Computed values

1. cubic indium mononitride: PBE speed of sound (longitudinal, polycrystalline) 5.352 km/s, speed of sound (shear waves, polycrystal) 2.788 km/s, Θ<sub>D</sub> (elastic) 368.0 K; vs expt.: InN (wurtzite, P63mc): Debye temperature 660 K (calorimetric, calorimetry)
2. SnPb2Mg3Se6 [C2/m]: PBE speed of sound (longitudinal, polycrystalline) 3.923 km/s, speed of sound (shear waves, polycrystal) 2.182 km/s, Θ<sub>D</sub> (elastic) 247.0 K
3. Zr4NiPd3Sn4 [P-43m]: r2SCAN speed of sound (longitudinal, polycrystalline) 5.182 km/s, speed of sound (shear waves, polycrystal) 2.852 km/s, Θ<sub>D</sub> (elastic) 343.9 K
4. Sc2GaAlN4 [Cm]: PBE speed of sound (longitudinal, polycrystalline) 8.653 km/s, speed of sound (shear waves, polycrystal) 5.047 km/s, Θ<sub>D</sub> (elastic) 763.8 K
5. Mg<sub>2</sub>CdC<sub>3</sub>N<sub>6</sub> [C2/m]: PBEsol speed of sound (longitudinal, polycrystalline) 6.405 km/s, speed of sound (shear waves, polycrystal) 2.879 km/s, Θ<sub>D</sub> (elastic) 427.7 K
6. Al2B4P5N [C222]: MACE-MPA-0 (machine-learned potential) speed of sound (longitudinal, polycrystalline) 8.409 km/s, speed of sound (shear waves, polycrystal) 4.612 km/s, Θ<sub>D</sub> (elastic) 650.3 K
7. Ca4Te3Se [Pm-3m]: LDA speed of sound (longitudinal, polycrystalline) 4.443 km/s, speed of sound (shear waves, polycrystal) 2.631 km/s, Θ<sub>D</sub> (elastic) 282.7 K
8. zinc-blende indium monoantimonide [F-43m]: PBEsol (remark: doubtful: the k-mesh, or the interpolation on it, may be too coarse) speed of sound (longitudinal, polycrystalline) 3.258 km/s, speed of sound (shear waves, polycrystal) 1.521 km/s, Θ<sub>D</sub> (elastic) 156.3 K; vs expt.: longitudinal speed of sound 3.66 km/s (298 K), transverse speed of sound 1.91 km/s (293 K), Debye temperature 202 K
9. Al<sub>4</sub>AsP<sub>3</sub> [P-43m]: GFN1-xTB (tight binding) speed of sound (longitudinal, polycrystalline) 6.615 km/s, speed of sound (shear waves, polycrystal) 3.633 km/s, Θ<sub>D</sub> (elastic) 434.2 K
10. HgTe [F-43m]: PET-MAD-S 1.6 (machine-learned potential) speed of sound (longitudinal, polycrystalline) 2.512 km/s, speed of sound (shear waves, polycrystal) 1.029 km/s, Θ<sub>D</sub> (elastic) 105.4 K; vs expt.: longitudinal speed of sound 2.76 km/s (298 K), Debye temperature 144 K (sphalerite, 0 K)
11. rock-salt columbium carbide: MACE-MPA-0 (machine-learned potential) speed of sound (longitudinal, polycrystalline) 8.639 km/s, speed of sound (shear waves, polycrystal) 4.807 km/s, Θ<sub>D</sub> (elastic) 707.9 K; vs expt.: Debye temperature 742 K (from elastic constants, per gram-atom basis, average or preferred value)
12. cubic perovskite CaSnO3 [Pm-3m]: rigid-ion Morse (force field) speed of sound (longitudinal, polycrystalline) 7.323 km/s, speed of sound (shear waves, polycrystal) 4.209 km/s, Θ<sub>D</sub> (elastic) 592.9 K; vs expt.: CaSnO3 (orthorhombic, Pnma): longitudinal speed of sound 6.97 km/s (polycrystal); CaSnO3 (perovskite structure, Pnma): transverse speed of sound 3.87 km/s (polycrystal)
13. caesium chloride [Pm-3m]: PET-MAD-S 1.6 (machine-learned potential) speed of sound (longitudinal, polycrystalline) 3.823 km/s, speed of sound (shear waves, polycrystal) 2.448 km/s, Θ<sub>D</sub> (elastic) 243.7 K; vs expt.: longitudinal speed of sound 2.809 km/s (CsCl type, 298 K, Hill average from single-crystal constants, ultrasonic pulse), transverse speed of sound 1.585 km/s (CsCl structure, polycrystal, derived from elastic constants and density, VRH average), Debye temperature 168 K (CsCl structure, from elastic constants, near 0 K)
14. KH [Fm-3m]: PBEsol+D3 speed of sound (longitudinal, polycrystalline) 4.323 km/s, speed of sound (shear waves, polycrystal) 2.656 km/s, Θ<sub>D</sub> (elastic) 313.4 K
15. AlIn<sub>3</sub>P<sub>2</sub>AsSb [Pmm2]: PET-MAD-S 1.6+D3(BJ) (machine-learned potential) speed of sound (longitudinal, polycrystalline) 4.519 km/s, speed of sound (shear waves, polycrystal) 2.450 km/s, Θ<sub>D</sub> (elastic) 272.9 K
16. VAg<sub>3</sub> [Pm-3m]: MACE-MPA-0 (machine-learned potential) speed of sound (longitudinal, polycrystalline) 3.416 km/s, speed of sound (shear waves, polycrystal) 1.582 km/s, Θ<sub>D</sub> (elastic) 203.7 K
17. Si3As4 [P-43m]: revPBE+D3(BJ) speed of sound (longitudinal, polycrystalline) 5.471 km/s, speed of sound (shear waves, polycrystal) 3.311 km/s, Θ<sub>D</sub> (elastic) 398.4 K
18. Mg4TeS3 [Pm-3m]: PBEsol speed of sound (longitudinal, polycrystalline) 6.169 km/s, speed of sound (shear waves, polycrystal) 3.670 km/s, Θ<sub>D</sub> (elastic) 448.1 K
19. cubic indium monophosphide [F-43m]: PET-OMAD-S (machine-learned potential) speed of sound (longitudinal, polycrystalline) 4.710 km/s, speed of sound (shear waves, polycrystal) 2.578 km/s, Θ<sub>D</sub> (elastic) 291.0 K; vs expt.: longitudinal speed of sound 5.13 km/s, transverse speed of sound 3.1 km/s (zincblende, 300 K), Debye temperature 321 K (zincblende, 300 K)
20. Mg<sub>3</sub>Zn<sub>3</sub>Te<sub>5</sub>Se [P31m]: PBEsol speed of sound (longitudinal, polycrystalline) 3.732 km/s, speed of sound (shear waves, polycrystal) 1.845 km/s, Θ<sub>D</sub> (elastic) 199.6 K
21. red copper oxide [Pn-3m]: PBE speed of sound (longitudinal, polycrystalline) 4.533 km/s, speed of sound (shear waves, polycrystal) 1.183 km/s, Θ<sub>D</sub> (elastic) 169.9 K; vs expt.: longitudinal speed of sound 4.5 km/s (single crystal), Debye temperature 182 K (298 K, from Debye-Waller factor, using heavy-atom mass only, X-ray diffraction)
22. cubic indium monoarsenide [F-43m]: PET-MAD-S 1.6 (machine-learned potential) speed of sound (longitudinal, polycrystalline) 3.948 km/s, speed of sound (shear waves, polycrystal) 2.057 km/s, Θ<sub>D</sub> (elastic) 224.6 K; vs expt.: longitudinal speed of sound 4.35 km/s, transverse speed of sound 2.35 km/s, Debye temperature 249 K (sphalerite, 0 K)
23. zinc-blende ZnS [F-43m]: PBE speed of sound (longitudinal, polycrystalline) 5.259 km/s, speed of sound (shear waves, polycrystal) 2.819 km/s, Θ<sub>D</sub> (elastic) 344.3 K; vs expt.: longitudinal speed of sound 5.398 km/s (295 K, Voigt-Reuss-Hill average of measured elastic constants), transverse speed of sound 2.56 km/s (sphalerite), Debye temperature 315 K (cubic, 300 K)
24. diamond-cubic Ge [Fd-3m]: PET-MAD-S 1.6 (machine-learned potential) speed of sound (longitudinal, polycrystalline) 4.532 km/s, speed of sound (shear waves, polycrystal) 2.617 km/s, Θ<sub>D</sub> (elastic) 304.1 K; vs expt.: longitudinal speed of sound 5.295 km/s (cubic, 0 K), transverse speed of sound 3.1 km/s (293 K), Debye temperature 370 K (diamond)